When YPd₂Bi (Fm3̄m) (compare: mixture) is calculated with PBEsol, the V0 (PBEsol) is 19.93 Å³ per atom and the energy of formation ΔEf (GGA-PBEsol) is -0.759 eV per atom. We ran r²SCAN on Pb₂HgCdF₈ (P4/mmm) and found that its formation enthalpy is -2.30 eV per atom. When the (103) surface plane of Ti₂Ir (I4/mmm) is calculated with PBE, the surface formation energy is 2.14 J/m^2. We ran r²SCAN on HoRuGa₃ (Pm3̄m) (remark: 4f moments left out) and found that its net magnetization is 0.00 μB per atom. When MoS₂ with 10^20.7 niobium dopant atoms per cubic centimetre, synthesized at 700 °C with the anion share set to 0.65 is calculated with VASP (PBEsol with hybrid band edges), the decimal logarithm of the hole number density per cubic centimetre is 20.70, the log10 of the solid solubility limit in atoms/cm³ is 20.28 and the supersaturation Δμ is 0.416 eV. We ran PBE on PdAuGa₂ (P2₁) and found that its density is 11.22 g/cm3, its energy relative to competing phases is 62 meV atom⁻¹, its cohesive energy Ec is 3.38 eV per atom and its density of states at the Fermi level is 0.35 per eV per atom. When Pd₂CdPb (Fm3̄m) is calculated with r²SCAN, the formation enthalpy is -0.31 eV per atom. We ran PBE on the Ir Σ5(210) GB with Zr and found that its W_sep is 4.74 J/m^2, its ΔE_seg is -1.27 eV per solute, its strengthening/embrittling energy (positive if embrittling) is -0.217 eV per solute and its E_seg of the least bound solute is -1.27 eV. When the (100) surface of defect chalcopyrite ZnGa2S4 (I-4) is calculated with r²SCAN+rVV10, the VBM depth below vacuum is 6.51 eV. When ZrSBr (F4̄3m) is calculated with r²SCAN, the density is 4.37 g/cm3 and the cohesive energy Ec is 5.01 eV per atom. We ran r²SCAN on TiN: the TiN(001) surface with 3 O added, structure 9eec5c and found that its net change in energy since the start is -4.16 eV. We ran HSE06 on Na2ZrS3 (C2/m) and found that its computed direct band gap is 2.83 eV. When Y₂Mg₂Nb₃B₁₂ (R3̄m) is calculated with r²SCAN, the density is 5.19 g/cm3, the energy relative to competing phases is 29 meV atom⁻¹, the cohesive energy Ec is 6.19 eV per atom and the density of states at the Fermi level is 0.18 per eV per atom. We ran r²SCAN on AcB₃O₆ (C2/c) and found that its formation enthalpy is -2.99 eV per atom. When TlPbOF (P4/nmm) is calculated with r²SCAN+rVV10, the formation enthalpy is -1.55 eV per atom. When Co₂Ni₄Zn₃ (P2/m) is calculated with r²SCAN, the density is 8.91 g/cm3, the energy relative to competing phases is 68 meV atom⁻¹, the cohesive energy Ec is 3.72 eV per atom and the density of states at the Fermi level is 0.48 per eV per atom. We ran r²SCAN on Rb₂ThF₆ (Immm) and found that its net magnetization is 0.00 μB per atom. We ran r²SCAN on the (0001) surface plane of Ti₂AgN (P6₃/mmc) and found that its surface formation energy is 1.61 J/m^2. We ran r²SCAN on Cu: the Cu(111) surface with 3 O and 3 H added, structure d43ec9 and found that its net change in energy since the start is -4.12 eV. When Li₂PbZnO₄ (I4̄m2) is calculated with r²SCAN+rVV10, the formation enthalpy is -1.61 eV per atom. We ran r²SCAN+rVV10 on the (100) surface plane of CuReO₄ (I4̄) and found that its VBM depth below vacuum is 6.27 eV. We ran r²SCAN on KBrO₃ (P2₁3) and found that its volume is 19.0 Å³ per atom. Experimentally, KBrO3 (R3m) has a volume of 16.95 Å³/atom (diffraction). We ran r²SCAN on Ta6Nb2Hg3C4 (P-3m1) and found that its net magnetization is 0.00 μB per atom. We ran band alignment in G0W0 (on r²SCAN's bands) on the (0001) surface plane of BSe (R3̄m) and found that its IP (G0W0, most stable surface) is 5.98 eV and its depth of the G0W0 quasiparticle conduction band edge below the vacuum level is 2.87 eV.